AsCl5 (P21/c, #14) by r2SCAN+D3(BJ) → average ε_∞ 2.940, n_avg (long-wavelength limit, mean over directions) 1.715
ZrAg2SrS4 (Cmm2, #35) by GGA-PBE (remark: doubtful) → average ε_∞ 7.564
Mg3CTe (Pm-3m, #221), (001) plane strained biaxially by +1.2% by GGA-PBEsol (remark: doubtful) → average ε_∞ 12.25
ordered Ta0.5Nb0.5VO5 (Pm, #6), (100) plane strained biaxially by +1.2% by r²SCAN → average ε_∞ 5.159, n_avg (long-wavelength limit, mean over directions) 2.271
Ga3P2As (P3m1, #156) by PBE+D3(BJ) (remark: doubtful) → average ε_∞ 11.39
TiPbO2Se (P4mm, #99) by GGA-PBEsol (remark: doubtful) → average ε_∞ 9.892, n_avg (long-wavelength limit, mean over directions) 3.145
NaI (Fm-3m) by GGA-PBEsol → average ε_∞ 3.485, n_avg (long-wavelength limit, mean over directions) 1.867, optical birefringence (extraordinary minus ordinary) 0.000; vs expt.: electronic permittivity = 3.01 (293 K), refractive index = 1.85 (298 K, Tl-activated)
ZrO2 (P42/nmc, #137) by GGA-PBE → average ε_∞ 5.486, n_avg (long-wavelength limit, mean over directions) 2.342; vs expt.: electronic permittivity = 4.9 (tetragonal, average over directions); ZrO2 (tetragonal, P42/nmc): refractive index = 2.05 (film, visible region, approximate)
rocksalt LiH by GGA-PBE → average ε_∞ 4.404, n_avg (long-wavelength limit, mean over directions) 2.099, optical birefringence (extraordinary minus ordinary) 0.000; vs expt.: electronic permittivity = 3.6 (table mostly at 300 K), refractive index = 1.9847 (at 589.2 nm, 298 K, prism refraction)
CsCl-type CsI (Pm-3m, #221) by GGA-PBE → average ε_∞ 3.195, n_avg (long-wavelength limit, mean over directions) 1.787, optical birefringence (extraordinary minus ordinary) 0.000; vs expt.: electronic permittivity = 3.09 (CsCl type), refractive index = 1.7 (rounded value)
Sr2BaPAs (P4mm, #99) by GGA-PBE (remark: doubtful) → average ε_∞ 6.590, n_avg (long-wavelength limit, mean over directions) 2.567
ordered Mg0.75Zn0.25O (P4/mmm, #123) by DFT-LDA → average ε_∞ 3.708
zincblende CdS (F-43m, #216) by DFT-LDA (remark: doubtful) → average ε_∞ 6.990; vs expt.: electronic permittivity = 5.27 (zincblende)
CdI2-type HfSe2, +1.6% [11-20] uniaxial strain, lateral dimensions fixed by PBE+D3(BJ) (remark: doubtful) → average ε_∞ 12.14; vs expt.: unstrained HfSe2 (P-3m1): electronic permittivity = 7.25 (in the basal plane, FTIR micro-reflectance)
Na3PS4 (P-421c, #114), pressurized to 6 GPa by DFT-LDA → average ε_∞ 5.127
CdZnTe2 (P3m1) by GGA-PBEsol (remark: doubtful) → average ε_∞ 9.359, n_avg (long-wavelength limit, mean over directions) 3.059
HT-CoLiO2, +4.5% [0001] uniaxial strain, lateral dimensions fixed by GGA-PBEsol (remark: doubtful) → average ε_∞ 8.680, n_avg (long-wavelength limit, mean over directions) 2.946
hexagonal TiBaO3 by GGA-PBEsol → average ε_∞ 6.100, n_avg (long-wavelength limit, mean over directions) 2.470; vs expt.: refractive index = 2.2 (hexagonal, mean index); TiBaO3 (P4mm): electronic permittivity = 5.76 (approximate, square of visible refractive index 2.4)
ordered GaP0.75As0.25 (Amm2, #38) by GGA-PBEsol (remark: doubtful) → average ε_∞ 11.28, n_avg (long-wavelength limit, mean over directions) 3.358
rock-salt SrTe (Fm-3m), -3.6% biaxial strain in the (111) plane, other dimensions held by PBE+D3 → average ε_∞ 6.475, n_avg (long-wavelength limit, mean over directions) 2.545, optical birefringence (extraordinary minus ordinary) 0.007; vs expt.: unstrained SrTe (Fm-3m): refractive index = 2.408 (at 589 nm)
Cs2Rb2Cl3Br (P4mm) by r²SCAN → average ε_∞ 2.599
WMoS2Se2 (P3m1), +2.4% biaxial strain in the (0001) plane by DFT-LDA (remark: doubtful) → average ε_∞ 13.43, n_avg (long-wavelength limit, mean over directions) 3.665
KI (Pm-3m, #221) by GGA-PBE → average ε_∞ 3.222; vs expt.: KI (Fm-3m): electronic permittivity = 2.62
AlGaInN3 (P3m1, #156) by GGA-PBE (remark: doubtful) → average ε_∞ 7.225, n_avg (long-wavelength limit, mean over directions) 2.688